DFT results

[hybrid DFT (HSE06)] MoNi3 [Pmmn]: formation energy per atom = 0.08 eV per atom
[DFT (LDA)] Co3Ge2S2 [R-3m] (remark: doubtful: it includes the strain energy of another functional's geometry): formation energy per atom = -0.45 eV per atom
[hybrid DFT (HSE06)] Hg3S2Se [R3m]: formation energy per atom = -0.26 eV per atom
[MACE-MPA-0 (machine-learned potential)] CdY2GaO (cadmium yttrium gallium oxide) [P4/mmm]: formation energy per atom = -1.20 eV per atom
[DFT (r2SCAN)] PuRu3C [Pm-3m]: formation energy per atom = -0.22 eV per atom
[DFT (PBEsol)] Rb2UO4 (rubidium uranium oxide) [I4/mmm]: formation energy per atom = -2.66 eV per atom [observed: formation enthalpy -1923 kJ/mol, or -2.847 eV/atom (298.15 K, solution calorimetry)]
[DFT (PBEsol)] Co2Cu2Ni intermetallic [P-1], P-1 order with 61% unlike pairs: formation energy per atom = 0.10 eV per atom
[hybrid DFT (HSE06)] AgIn2AsS2 [I-4m2] (remark: doubtful: it includes the strain energy of another functional's geometry): formation energy per atom = -0.46 eV per atom
[DFT (PBEsol)] In2Ga3P4Sb [R3m]: formation energy per atom = -0.21 eV per atom
[PET-OMat-S (machine-learned potential)] NaHf2Cl6 [P-31m]: formation energy per atom = -1.70 eV per atom
[hybrid DFT (HSE06)] W6PtAl intermetallic [Pm-3] (remark: doubtful: it includes the strain energy of another functional's geometry): formation energy per atom = -0.04 eV per atom
[DFT (PBEsol)] AgAlO2 (silver aluminum oxide) [I-42d]: formation energy per atom = -1.88 eV per atom